First-principles data

Calculations on La2YHf in #47 with r²SCAN yield an average volume per atom of 31.4 Å³ per atom.
Calculations on Y2IrAgC in P4/mmm with MS0 yield an average volume per atom of 19.3 Å³ per atom.
With MEAM (force field), we obtain for Co7Al in #225 (uniaxial [001] strain of -0.75%) an average volume per atom of 11.9 Å³ per atom.
With vdW-DF-C09, we obtain for Ca2SF2 in #164 an average volume per atom of 17.0 Å³ per atom.
With PBEsol, we obtain for Ga3NPSb in #156 an average volume per atom of 19.5 Å³ per atom.
Measurements on unstrained ZnS (F-43m) find a volume of 19.84 Å³/atom (diffraction). With LDA+U, we obtain for zinc-blende ZnS (biaxially strained by -1% in the (110) plane) an average volume per atom of 17.5 Å³ per atom.
Calculations on ordered Ba0.25Ca0.75Te in #221 with MS2 yield an average volume per atom of 35.8 Å³ per atom.
In the lab, unstrained Sr2In2O5 (Ima2) shows a volume of 15.46 Å³/atom (diffraction). Calculations on brownmillerite-type Sr2In2O5 (biaxially strained by -1.2% in the (100) plane) with PBEsol yield an average volume per atom of 15.2 Å³ per atom.